Computed values

Crystal & Symmetry & Case & Method & Remark & Volume [A^3/atom] & observed \\
\hline
hexagonal AuInTe₂ (gold indium telluride) & P6̄m2 & - & PBE+D4 & - & 34.2 & - \\
trigonal WZrS₂Te₂ & P3m1 & - & rVV10 & - & 24.5 & - \\
orthorhombic BaSnO₂ (barium tin oxide) & Cmc2₁ & - & DFT-LDA & - & 18.1 & - \\
rhombohedral ZnGeN₂ & R3m & (0001)-plane biaxial strain: -0.8% & PET-MAD-S 1.6 (machine-learned potential) & - & 11.4 & unstrained ZnGeN2 (Pna21): volume = 11.40 Å³/atom (diffraction) \\
monoclinic SnPb₆Ge₇ (tin lead germanide) & C2 & - & GGA-PBEsol & - & 31.2 & - \\
Hg6ZnSeTe6 & R3m & +2% uniaxial strain along [0001] & Stillinger-Weber (force field) & - & 32.1 & - \\
monoclinic GaAlO₃ (gallium aluminum oxide) & Cm & (001)-plane biaxial strain: -2% & GGA-PBEsol & - & 9.7 & - \\
rhombohedral LiVF₃ (lithium vanadium fluoride) & R3̄ & (0001)-plane biaxial strain: +1% & GGA-PBEsol & - & 10.3 & - \\
hexagonal Hf₃Cu₄Ge₂ (hafnium copper germanide) & P6̄2m & - & PET-OMAD-S (machine-learned potential) & - & 15.2 & - \\
tetragonal Sr₂AlTaO₆ (strontium aluminum tantalum oxide) & P4/mmm & - & PET-OMat-S (machine-learned potential) & - & 12.4 & - \\
trigonal Pt₃SeS₅ & P3m1 & (0001)-plane biaxial strain: -1.5% & rev-vdW-DF2 & - & 18.6 & - \\
orthorhombic W₂GeSi₃ & Amm2 & (001)-plane biaxial strain: -0.75% & MACE-MPA-0 (machine-learned potential) & - & 13.8 & - \\
tetragonal LiTiO₂ (lithium titanium oxide) & I4₁/amd & - & CHGNet 0.3.0 (machine-learned potential) & - & 8.9 & - \\
tetragonal InGaN₂ (indium gallium nitride) & P4̄m2 & (001)-plane biaxial strain: -0.5% & DFT-LDA & - & 13.1 & - \\
orthorhombic AlB₃N₄ & Imm2 & - & GFN1-xTB (tight binding) & doubtful: it relaxed to a cell whose proportions differ from the given one's by over 8% & 11.5 & - \\
SbNbAs2Cl2 & P3m1 & - & PBE+D3(BJ) & - & 22.5 & - \\
Ge3P4 & I-43d & - & SevenNet-l3i5 (machine-learned potential) & - & 19.7 & - \\
rhombohedral CrSnO₃ (chromium tin oxide) & R3 & - & GGA-PBE & not the ground state & 11.5 & - \\
rhombohedral CaSc₂NbO₆ (calcium scandium niobium oxide) & R32 & - & PET-OMat-S (machine-learned potential) & - & 12.8 & - \\
simple cubic Bi & Pm3̄m & initialized in Pm-3m symmetry & GGA-PBE & - & 35.2 & Bi (R-3m): volume = 35.38 Å³/atom (diffraction) \\
Hf2SnO6 & P-3m1 & - & MACE-MPA-0 (machine-learned potential) & - & 11.0 & - \\
tetragonal Mn-Fe-Pt-Ni compound MnFePt₃Ni₃ & P4̄m2 & - & r²SCAN & - & 13.1 & - \\
ScBiO3 & P63/mmc & at 9 GPa & PET-OMat-S (machine-learned potential) & - & 14.7 & ScBiO3 (C2) at ambient pressure: volume = 13.73 Å³/atom (diffraction) \\
orthorhombic NbTi₃Si₄ (niobium titanium silicide) & Pmmm & (001)-plane biaxial strain: +1% & GGA-PBEsol & - & 14.6 & - \\